First-principles data

r²SCAN run on TaGe2 (P6222) finished: modulus of rigidity (G) = 117 GPa, modulus of elasticity in tension = 284 GPa
r²SCAN run on PtGa (P213) finished: volume = 15 Å³ per atom
r²SCAN run on Cu3ScSe3 (R-3), (10-11) surface plane finished: surface energy = 0.4 J/m²
r²SCAN run on LiCrGeO4 (Imma) finished: modulus of rigidity (G) = 88 GPa, modulus of elasticity in tension = 220 GPa
r2SCAN+U run on Y2CuO4 (Cmce) finished: mass density = 5.77 g/cm³, formation energy ΔEcp relative to the most competing phases = 23 meV atom⁻¹
r²SCAN run on LaIrGe3 (I4mm) finished: volume = 20 Å³ per atom
r²SCAN run on Li4SnSe4 (Pnma) finished: electronic contribution to the dielectric constant = 4.85
r²SCAN run on YFe5Ga7 (Imm2) finished: intermediate principal plasma energy normalized to the largest = 0.83, flat-surface solar absorptance = 42 %, visible light transmittance of a film 10 nm thick = 24 %, −ε′/ε″ (633 nm) = 0.04, R at 633 nm = 55 %, ΔR between polarizations at 633 nm = 5 points
Boltzmann equation in r2SCAN+U run on Fe2O(PO4) (C2/c) finished: coherence fraction κC/κL at room temperature (r2SCAN+U, BTE) = 15.75 %, mean relative phonon linewidth at room temperature (r2SCAN+U) = 3.0 %
r²SCAN run on Mn5Fe5Si6 (Amm2), (001) surface plane finished: surface energy = 2.0 J/m²
DD-r2SCANH with spin-orbit coupling run on Sr2CuZn2P3 (P63/mmc) finished: theoretical energy band gap = 0.9 eV
r2SCANh run on LiCdBO3 (P-1) finished: static dielectric constant ε0 = 7
HSE run on Ca3Ti2Si3O12 garnet finished: theoretical energy band gap = 3.1 eV
r²SCAN run on KSrVO4 (Pnma) finished: volume = 15 Å³ per atom [expt.: volume = 15.30 Å³/atom (diffraction)]
r²SCAN run on Rb2Ta15O32 (R-3) finished: enthalpy of formation = -2.9 eV/atom
GGA-PBEsol run on HgZn2Te3 (Cc), temperature: 300, grain: 20 finished: κL along the c axis at room temperature from the phonon BTE with PBEsol = 2.32 W m⁻¹ K⁻¹
r²SCAN run on RaYInO4 (Pca21), (010) surface plane finished: surface energy = 0.8 J/m²
r²SCAN run on Sm5Zn (C2/m) finished: bulk modulus = 39 GPa
r²SCAN run on rutile (TiO2) finished: enthalpy of formation = -3.3 eV/atom [expt.: formation enthalpy = -218 kcal/mol (rutile)]
r²SCAN run on V3N2 (C2/m) finished: largest atomic magnetic moment = 0.67 μ_B, magnetisation μ0M = 0.00 T, Fermi-level spin polarization magnitude = 0.00 %, energetic preference for ferromagnetism over the lowest-lying alternative ordering = -7 meV per magnetic atom
r2SCAN+rVV10 run on Sb3Te2 (R-3m) finished: mass density = 6.76 g/cm³, formation energy ΔEcp relative to the most competing phases = 96 meV atom⁻¹, E_coh = 2.67 eV/atom, DOS at EF = 0.64 per eV per atom
GGA-PBEsol run on CsCl-type ScPt, (211) surface plane finished: work function = 3.5 eV
Ziman's formula (on r2SCAN's electron-phonon coupling, with PBEsol's spin-orbit correction) run on LuCu4Be (R3m) finished: temperature coefficient of the phonon-limited resistivity at room temperature (r2SCAN, with any spin-orbit correction) = 0.382 % per K
r2SCAN, for the best-conducting or the mean polarisation run on PrAgSb2 (P4/nmm) (remark: above a zero of ε1 at 1.83 eV that is too damped to count) finished: ħω_p of the lowest plasmon (most conductive polarisation or polarisation average) = 13.98 eV
r²SCAN run on Mg4CdS5 (I-4m2) finished: κL along the highest-κ direction at room temperature (r2SCAN, BTE) = 15.20 W m⁻¹ K⁻¹
r²SCAN run on Sc8CN3 (R-3m) finished: magnetic moment per atom = 0.0 Bohr magnetons per atom
r2SCAN+U run on BaAg2O4 (I41/a) finished: bulk modulus = 97 GPa
AMSET without the carriers' screening of phonons (r2SCAN's bands fitted to HSE06's, with spin-orbit coupling) run on AgIn2AsTe2 (Cc), temperature: 600, bands: hse06, carriers: electrons, doping: 19 finished: n-type Seebeck coefficient S (10¹⁹ cm⁻³, 600 K, AMSET) = -94 uV/K
HSE run on Mg2GeO4 (R-3) finished: theoretical energy band gap = 5.3 eV [expt.: Mg2GeO4 (spinel, Fd-3m): optical gap = 5.1 eV (film, spectroscopic ellipsometry)]
r²SCAN run on K2Si4O9 (P-1) finished: high-frequency dielectric constant ε∞ (r2SCAN) = 2.20
r²SCAN run on MgAl (P4/mmm), (101) surface finished: work function = 3.8 eV
r2SCAN+rVV10 run on Sr(SeH)I (P63mc) finished: modulus of rigidity (G) = 5 GPa, modulus of elasticity in tension = 13 GPa